GdHPo in P-6m2 by DFT (r2SCAN) → Po 6p electron count per atom (filled states) 4.4, barycentre of the filled part of the Po 6p band referenced to the valence band edge E_v -1.92 eV
monoclinic YPr2Cs3Se6 in C2/m by r²SCAN+rVV10 → electron band mass 0.50 m_e
pyrite-type SnO2 in Pa-3 by DFT (r2SCAN) → ratio of bulk to shear moduli (K/G) 1.96, longitudinal acoustic velocity 7.15 km s⁻¹, shear wave velocity 3.94 km s⁻¹, Debye-averaged speed of sound 4.40 km s⁻¹, Debye temp. 587 K, glass limit of κ_lat 1.7 W/m·K; vs observed: SnO2 (P42/mnm): mean speed of sound = 4.184 km/s (polycrystal, ultrasonic); SnO2 (rutile, P42/mnm): longitudinal speed of sound = 7.02 km/s, transverse speed of sound = 3.84 km/s, Debye temperature = 563 K
tetragonal SnAl2Ti5 in I4/mmm by DFT (r2SCAN) → Ti–Al nearest-neighbor distance 2.81 Å, Ti–Sn nearest-neighbor distance 2.86 Å